DFT results

Within r2SCAN, CoNi2 (C2/m) (-2% uniaxial strain along [010]) is found to have a density of electronic states g(E) within roughly 0.2 eV on either side of the Fermi level of 0.847 states/eV per atom, a spin polarization ratio near the Fermi energy of -68.67 % and a highest spin magnetic moment among all atomic sites of 1.899 μB.
C6H20Cl2N2O10 (C2/c) (at 6 GPa) was studied in PBE0-1/3, where its calculated smallest valence-to-conduction band gap at the same k-point equals 9.952 eV.
Pb3Hg2ZnTe6 (Cm) was studied in HSE06, where its calculated smallest valence-to-conduction band gap at the same k-point equals 1.477 eV.
C14H12N2O4 (P-1) was studied in r2SCAN+D3(BJ), where its cell volume per atom equals 9.2 Å³/atom. In experiments on it, the volume is 9.71 Å³/atom (173 K, diffraction).
tetragonal LiPd4Sb3Sr2 (P-4m2, tetragonal) was studied in r2SCAN, where its cell volume per atom equals 22.4 Å³/atom.
Within PBEsol, CaFePdGe2 (I-4m2) (remark: not the ground state) is found to have a minimum optical phonon frequency ω_min at the Γ point (imaginary modes negative) of 105.5 cm⁻¹.
Within HSE06, Ta2MoSe4Te2 (P3m1) (remark: doubtful: it includes the strain energy of another functional's geometry) is found to have an E_form of -0.73 eV per atom.
Within HSE06, monoclinic CrS2Sb3Se6 (C2/m, monoclinic) is found to have a calculated band-gap energy of 0.00 eV.